Computed values

1. Li3NdTe3 (R-3): r2SCAN+rVV10 K_0 29 GPa
2. La2MgSb4 (P-4m2): r2SCAN+rVV10 K_0 55 GPa
3. Cu2ZnSiSe2S2 (C2): r2SCAN+rVV10 K_0 82 GPa
4. lanthanum stannate (P2_1/c): DFT (r2SCAN) K_0 51 GPa; vs lab value: La2Sn2O7 (Fd-3m): bulk modulus 190 GPa (polycrystal, ultrasonic resonance)
5. Sc17HfB36 (R-3m): DFT (r2SCAN) K_0 200 GPa
6. Bi2CoTcO6 (C2/c): r2SCAN+U K_0 117 GPa
7. Th2CN (R-3m): DFT (PBEsol) K_0 168 GPa
8. beta-SrCN2 (R-3m): r2SCAN+rVV10 K_0 65 GPa